| Crystal | Symmetry | System | Functional | Remark | Result | experimental value |
|---|---|---|---|---|---|---|
| SnSe (tin monoselenide) | Imm2 | - | optB88-vdW | - | average volume per atom 28.8 Å3/atom | SnSe (Fm-3m): volume 27.27 Å³/atom (diffraction) |
| Na2YSbO4 | P2/m | - | MACE-MPA-0 (machine-learned potential) | without LO-TO splitting | top zone-centre optical mode 458 cm⁻¹ | - |
| TiNbAu8 | P4/m | - | PBEsol | - | electronic density of states near the Fermi level (within about 0.2 eV) 0.844 states/eV per atom; spin polarization near the Fermi level 19.66 %; highest spin magnetic moment among all atomic sites 0.287 μB | - |
| Fe6SiGe | P4/mmm | spins alternating (100) planes | PBEsol | - | density 8.404 g/cm^3; mean NN distance 2.398 angstrom | - |
| RaPtCl6 | R-3m | - | LAK | - | optical absorption threshold at 10 per micron 2.925 eV; optical reflectance for 589 nm light 15.16 %; n(589 nm) 2.276; extinction coefficient at 589 nm 0.001; n(193 nm) 1.355; extinction coefficient at 193 nm 0.546 | - |
| C2N2O | Pbca | - | r2SCAN+D3(BJ) | - | orientationally averaged effective hole mass (harmonic average) 2.384 m₀ | - |
| Ag2Te2Se | C2/m | -4.5% biaxial strain in the (001) plane, other dimensions held | PBEsol | - | theoretical bandgap energy 0.00 eV | - |
| NbMo | C2/m | - | r2SCAN | - | E_form -0.11 eV/atom | - |